When Cd6S2Se3Te in Cm (+0.8% biaxial strain in the (001) plane) is calculated with Stillinger-Weber (force field), the volume is 28.0 Å³ per atom.
We ran PBEsol+D3 on triclinic PN₂Br₅ in #1 (remark: doubtful) and found that its mh* (harmonic average over directions) is 1.758 mₑ.
We ran hybrid DFT (HSE06) on β-tridymite silicon dioxide in #194 (+2.25% shear strain between [11-20] and [0001]) (remark: doubtful) and found that its mh* (harmonic average over directions) is 1.410 mₑ.
When LaAgOSe in P4/nmm is calculated with SevenNet-l3i5 (machine-learned potential), the lowest optical phonon frequency at Γ (imaginary shown as negative) is 37.08 1/cm.
When rhombohedral Mg₂Sc₃MnS₈ in #166 (at 1 GPa) is calculated with hybrid DFT (HSE06), the computed VBM–CBM gap is 0.00 eV.
We ran LAK on Ta2CuCS2 in P3m1 and found that its computed VBM–CBM gap is 0.00 eV.
When trigonal SrBa₂Te₃ in #164 (on the lattice of SrPb2Te3) is calculated with DFT (LDA), the electron effective mass m* is 0.30 mₑ.
We ran rVV10 on monoclinic Si₄H₈N₂S₂ in #15 (-3% biaxial strain in the (100) plane, other dimensions held) and found that its electron effective mass m* is 1.21 mₑ.
When Cd2Mg2Se3Te in P3m1 is calculated with PET-MAD-S 1.6 (machine-learned potential), the ΔHf is -1.04 eV/atom.
When monoclinic HfAl₂F₈ in #12 (-1% biaxial strain in the (010) plane) is calculated with GW (G0W0 from HSE06), the computed VBM–CBM gap is 6.60 eV.
We ran DFT (r2SCAN) on triclinic Fe₁₀CoPd in #2 and found that its ΔHf is -0.06 eV/atom.
When monoclinic copper(II) molybdate in #13 is calculated with DFT (r2SCAN), the R at 589 nm is 25.91 %, the refractive index n (λ = 589 nm) is 3.042, the absorption index k at 589 nm is 0.293, the refractive index n (λ = 193 nm) is 1.812 and the absorption index k at 193 nm is 0.974.
As measured, AgBiTe2 (P-3m1) has a volume of 29.89 Å³/atom (diffraction). When tetragonal silver bismuth ditelluride in #122 is calculated with PBEsol+D3, the volume is 35.7 Å³ per atom.
We ran r2SCAN+D3(BJ) on monoclinic KSbCl₄ in #12 and found that its density is 2.851 g/cc, its mean nearest-neighbour distance is 2.728 Å, its cell length a is 11.19 Å, its b is 4.135 Å, its lattice constant c is 7.941 Å and its conventional unit cell angle β is 106.4 °.
We ran MACE-MPA-0 (machine-learned potential) on tetragonal Ti₄Mn₃Rh in #123 (-3% uniaxial strain along [110]) and found that its volume is 13.5 Å³ per atom.
When rhombohedral magnesium sulphide in #160 is calculated with DFT (r2SCAN), the electron effective mass m* is 0.28 mₑ.
When orthorhombic Mg₄SSe₂Te in #40 is calculated with DFT-PBEsol, the computed VBM–CBM gap is 1.70 eV.
We ran DFT (LDA) on orthorhombic RbAg₃F₆ in #65 and found that its ΔHf is -1.61 eV/atom.
When TiCoSi in P-62m (+1.5% shear strain between [11-20] and [0001]) is calculated with DFT-PBEsol, the density of states within about 0.2 eV of the Fermi energy is 0.723 states/eV per atom, the total energy per atom referenced to zero strain is 1.182 meV atom⁻¹ and the shear stress is 2.014 GPa.
When TlCu2BiCl6 in R-3 is calculated with hybrid DFT (HSE06), the ΔHf is -0.89 eV/atom.
We ran HSE06+D3(BJ) on trigonal Mo₃Se₄Te₂ in #156 (at 3 GPa) and found that its computed VBM–CBM gap is 0.94 eV.
When orthorhombic titanium orthosilicate in #65 is calculated with DFT-PBEsol, the bulk modulus K is 256 GPa.
When tetragonal Zr₃Ni₄Sb₂As₂ in #121 is calculated with DFT-PBEsol, the electron effective mass m* is 0.40 mₑ.
We ran TASK on monoclinic W₂Mo₂NbCrC₆ in #8 (-3.6% biaxial strain in the (001) plane) and found that its density of states within about 0.4 eV of the Fermi energy is 0.292 states/eV per atom.
We ran MACE-MPA-0+D3(BJ) (machine-learned potential) on trigonal Sb₄TeSe₃Cl₄ in #156 (-1.6% biaxial strain in the (0001) plane) and found that its total energy per atom referenced to zero strain is 2.878 meV atom⁻¹ and its average of the two in-plane principal stresses (tension taken as positive) is -0.971 GPa.
When Sc5HfCu4 in P4/mmm is calculated with hybrid DFT (HSE06), the density of states within about 0.2 eV of the Fermi energy is 0.645 states/eV per atom.
We ran PET-OMat-S (machine-learned potential) on tetragonal Hf₄RuAg₃ in #123 and found that its stiffness matrix element C44 is 52.09 GPa, its Voigt-Reuss-Hill Poisson ratio ν_VRH is 0.369, its speed of sound (longitudinal, polycrystalline) is 3.739 km s⁻¹, its polycrystalline transverse sound velocity is 1.703 km s⁻¹ and its elastic-constant Debye temperature TD is 213.6 K.
We ran DFT (LDA) on Sr5BiPO2 in Cm and found that its electron effective mass m* is 0.16 mₑ.
We ran HSE06+D3(BJ) on hexagonal vanadium(IV) sulfide in #194 (on the lattice of NbS2) and found that its net spin moment is 0.34 Bohr magnetons per atom.
When Sr2TaNO3 in Immm (at 8 GPa) is calculated with DFT-PBEsol, the volume is 13.9 Å³ per atom.
We ran hybrid DFT (HSE06) on orthorhombic VMoCu₁₄ in #44 (on the lattice of VMoNi14) and found that its net spin moment is 0.18 Bohr magnetons per atom.
We ran PET-OMat-S (machine-learned potential) on cubic MgErCu₂ in #225 (remark: not the ground state) and found that its bulk modulus K is 70 GPa.